How well do first-principles methods describe IrCuB (Fdd2)?

Volume. Calculations give 11.49 Å³/atom with DFT (PBEsol), 11.91 Å³/atom with DFT (PBE), 11.69 Å³/atom with r2SCAN meta-GGA and 11.68 Å³/atom with PET-MAD-S 1.6 (machine-learned potential). Measurements give 11.74 Å³/atom (diffraction).